* Tb2Ni3Sb4 [No. 115]: r²SCAN formation enthalpy -0.65 eV/atom
* KNa4Cl5 [I4/mmm]: r²SCAN+rVV10 formation enthalpy -2.14 eV/atom
* ZnBe2N2 [No. 164]: r²SCAN formation enthalpy -0.72 eV/atom
* Ba3CeSe7 [No. 44]: r²SCAN+rVV10 formation enthalpy -1.86 eV/atom
* delafossite AgScO2: r²SCAN+rVV10 formation enthalpy -2.53 eV/atom
* LuHO [No. 129]: r²SCAN+rVV10 formation enthalpy -2.44 eV/atom
* Ba(OH)2·H2O [No. 26]: r²SCAN+rVV10 formation enthalpy -1.66 eV/atom [expt.: Ba(OH)2(H2O) (phase not stated): formation enthalpy -299 kcal/mol (298 K)]
* CaLa2TiO6 [No. 14]: PBE formation enthalpy -3.28 eV/atom
* FeSi [F-43m], no spin: r²SCAN formation enthalpy 1.08 eV/atom [expt.: FeSi (P213): formation enthalpy -78.659 kJ/mol (298 K)]
* PuRh3 [Pm-3m]: PBE formation enthalpy -0.39 eV/atom [expt.: formation enthalpy -198 kJ/mol (298 K, Knudsen effusion mass spectrometry)]
* Li2Ag2SiTe4 [No. 68]: r²SCAN formation enthalpy -0.45 eV/atom
* BaFe2O4 [R3]: r²SCAN+U formation enthalpy -2.07 eV/atom
* CuSe2O5 [No. 15]: r²SCAN formation enthalpy -0.75 eV/atom
* PbReO3 [No. 221]: r²SCAN formation enthalpy -1.37 eV/atom
* La4AuSbO4 [No. 65]: PBE formation enthalpy -2.69 eV/atom
* Ba2Co2As2Cl [No. 139]: r²SCAN+rVV10 formation enthalpy -1.15 eV/atom
* NiSeO3 [Pnma]: r²SCAN+U formation enthalpy -1.07 eV/atom [expt.: NiSeO3 (phase not stated): formation enthalpy -135.6 kcal/mol (298 K)]
* CuFe3O6 [No. 8]: r²SCAN formation enthalpy -1.37 eV/atom
* KPdS2 [No. 12]: r²SCAN formation enthalpy -0.81 eV/atom
* Bi2WO6 [No. 41]: r²SCAN+rVV10 formation enthalpy -1.90 eV/atom [expt.: Bi2WO6 (Pca21): formation enthalpy -1441 kJ/mol (oxide-melt solution calorimetry)]
* MoSeI [No. 216]: rev-vdW-DF2 formation enthalpy -0.51 eV/atom
* CaZn(CO3)2 [P-4]: HSE06 formation enthalpy -1.80 eV/atom
* Ca3Si8P8Cl6 [No. 5]: r²SCAN+rVV10 formation enthalpy -1.09 eV/atom
* Sr2N [No. 164]: r²SCAN+rVV10 formation enthalpy -0.72 eV/atom
* Li2AgSb [F-43m]: r²SCAN+rVV10 formation enthalpy -0.49 eV/atom
* K3FeO3 [No. 12]: r²SCAN formation enthalpy -1.62 eV/atom
* CsK2As7 [No. 2]: r²SCAN formation enthalpy -0.48 eV/atom
* AgBiF9 [No. 1]: r²SCAN formation enthalpy -1.42 eV/atom
* La2Fe5Ni12 [C2/m]: r²SCAN formation enthalpy -0.15 eV/atom
* TlNiCl3 [Pm-3m]: PBE0 formation enthalpy -1.15 eV/atom
* Li2MoO2F [No. 36]: r²SCAN+U formation enthalpy -2.39 eV/atom
* NaMo3S3 [No. 176]: r²SCAN formation enthalpy -0.85 eV/atom